We ran r2SCANh on TeSe2 (R-3m) (remark: doubtful) and found that its calculated Eg is 0.5 eV.
As measured, YOF (rhombohedral, R-3m) has a density of 5.23 g/cm³ (powder, X-ray density, X-ray diffraction). When YOF (yttrium oxyfluoride) (No. 14) is calculated with r2SCAN meta-GGA, the density is 4.837 g/cc, the average nearest-neighbor distance is 2.251 Å, the unit-cell edge length a is 5.607 Å, the lattice parameter b is 5.501 Å, the length of lattice vector c is 5.596 Å and the angle β between the conventional lattice vectors a and c is 99.71 °.
When CoCd2O3 (Cc) is calculated with DFT (PBEsol) (remark: not the ground state), the total magnetic moment per atom is 0.5 μB/atom.
When Sn₂Cd₃MgO₈ (No. 166) is calculated with DFT (PBEsol) (remark: doubtful), the hole eff. mass (directional harmonic avg.) is 1.602 mₑ.
We ran r2SCAN+SOC on ZrTiB4 (P6/mmm) (1 + 1 superlattice) and found that its cell volume per atom is 9 Å³/atom.
We ran optB88-vdW on alpha-lead(II) oxide (No. 129) (under biaxial strain of +3% in the (110) plane, other dimensions fixed) (remark: without LO-TO splitting) and found that its highest optical phonon frequency at Γ is 388 cm⁻¹.
We ran HSE06 hybrid DFT on HgAlInSe4 (I-4) and found that its calculated Eg is 1.8 eV.
We ran r2SCAN+rVV10 on rhombohedral graphite (C) (R-3m) (-1.2% biaxial strain in the (0001) plane) and found that its strain along the (0001) plane normal is -0.325 %.
Measurements on RuLa2LiO6 (P21/c) find a volume of 12.20 Å³/atom (diffraction). When RuLa₂LiO₆ (No. 14) is calculated with HSE06 hybrid DFT (remark: not the ground state), the cell volume per atom is 12 Å³/atom.
When GaAl4N5 (Immm) (at 3 GPa) is calculated with r2SCAN meta-GGA (remark: without LO-TO splitting), the highest optical phonon frequency at Γ is 812 cm⁻¹.
We ran RS-DDH on Ag₂Y₂Ba₂S₂TeSe₃ (No. 8) and found that its calculated Eg is 1.8 eV.
We ran r2SCAN+SOC on CdGa4Bi4Se (R3m) and found that its formation enthalpy is -0.1 eV per atom.
When Y2TeSeF2 (C2/m) (+0.5% biaxial strain in the (010) plane) is calculated with HSE06 hybrid DFT, the calculated lowest direct bandgap is 1.641 eV.
When MgNa₂Ba (No. 225) is calculated with SCAN, the electronic DOS in a window of about ±0.2 eV centered on the Fermi energy is 0.997 states/eV per atom and the average band velocity magnitude at EF is 3.588 10⁵ m/s.
We ran MS2 on Au₅Mn (No. 189) and found that its electronic DOS in a window of about ±0.2 eV centered on the Fermi energy is 0.360 states/eV per atom, its electron spin polarization in an energy window around EF is -20.47 % and its largest on-site spin moment is 4.196 Bohr magnetons.
We ran DD-RSH-CAM on NiMg₃O₄ (No. 221) (-1.5% axial strain in the [110] direction) and found that its calculated Eg is 6.4 eV.
We ran r2SCAN+D3(BJ)-ATM on Nb₂KRbO₆ (No. 160) (remark: without LO-TO splitting) and found that its highest optical phonon frequency at Γ is 888 cm⁻¹.
When BiAgSrBa (No. 216) (at 2 GPa) is calculated with r2SCAN meta-GGA, the min. optical phonon freq. at Γ (imag. as negative) is 58.60 cm⁻¹.
When ZrSi2CGe2 (Imm2) (-3% biaxial strain in the (100) plane) is calculated with r2SCAN meta-GGA, the cell volume per atom is 18 Å³/atom.
When In3AlN4 (R-3m) is calculated with r2SCAN meta-GGA, the density is 7.676 g/cc, the average nearest-neighbor distance is 2.237 Å, the unit-cell edge length a is 3.188 Å, the length of lattice vector c is 31.53 Å and the ⟨dNN⟩ (In site, 6-fold coordination) is 2.304 Å.
When Ca₂SrBaAs₂O (No. 107) is calculated with MS2, the effective mass of electrons is 0.25 mₑ.
When Na2HgSnCl6 (R3) is calculated with HSE06 hybrid DFT (remark: without LO-TO splitting), the highest optical phonon frequency at Γ is 237 cm⁻¹.
When GaPd₂Y₃ (No. 123) is calculated with PBEsol+DMFT, the largest long-lived d-shell local moment in the paramagnetic state is 0.000 Bohr magnetons, the largest instantaneous d-shell moment m_inst is 0.746 Bohr magnetons and the quasiparticle mass enhancement is 1.005.
We ran DFT (PBEsol) on Ir₂HfSc₂ (No. 164) and found that its calculated Eg is 0.0 eV.